Calculated properties

Hg4AgAl3 (P4/mmm, tetragonal)
functional: HSEsol+SOC
volume: 19.0 Å³/atom

zinc-blende MgSe (F-43m), -1.5% biaxial strain in the (001) plane
functional: HSE06
volume: 26.0 Å³/atom

Ta5TiGa2C2 (Amm2)
functional: HSE06
volume: 14.4 Å³/atom

W4S2Te3Se3 (Pm, monoclinic)
functional: LDA
volume: 20.7 Å³/atom

Mg3HfRh8 (P3m1, trigonal)
functional: r²SCAN+rVV10+SOC
volume: 15.7 Å³/atom

LaZnGa (Imma, orthorhombic)
functional: r²SCAN
volume: 21.2 Å³/atom

CaIrO3-type MgGeO3
functional: rigid-ion Morse (force field)
volume: 9.4 Å³/atom
experiment: MgGeO3 (C2/c): volume = 10.88 Å³/atom (293 K, diffraction)

C6Al2Cl10N2S4 (P-1, triclinic), -1% [001] uniaxial strain
functional: r²SCAN+D4
volume: 22.0 Å³/atom
experiment: unstrained C6Al2Cl10N2S4 (P-1): volume = 22.63 Å³/atom (293 K, diffraction)

davemaoite (CaSiO3) (Pm-3m, cubic), biaxially strained by -0.75% in the (001) plane
functional: WC
volume: 9.1 Å³/atom
experiment: unstrained CaSiO3 (P-1): volume = 12.56 Å³/atom (diffraction)

PdPtBi2O8 (P2/m, monoclinic), biaxially strained by -0.5% in the (100) plane
functional: PBEsol
remark: doubtful: the cell may not be fully relaxed
volume: 12.8 Å³/atom

Nb3MoAl4 (P-1, triclinic)
functional: SevenNet-0 (machine-learned potential)
volume: 16.6 Å³/atom

Ni3Te4 (R-3m, rhombohedral), 10 GPa
functional: r²SCAN
volume: 18.4 Å³/atom

Ga2Al4P3As3 (Pm, monoclinic), biaxially strained by -1.5% in the (001) plane
functional: PBEsol
volume: 21.1 Å³/atom

MgHgPt3Si (R3m, rhombohedral)
functional: PBEsol
volume: 16.2 Å³/atom

Ta4AlPb (I422, tetragonal)
functional: r²SCAN
volume: 18.7 Å³/atom

GeO2 (C2/m, monoclinic), -0.5% [001] uniaxial strain
functional: rigid-ion Morse (force field)
volume: 23.9 Å³/atom
experiment: unstrained GeO2 (P42/mnm): volume = 9.23 Å³/atom (diffraction)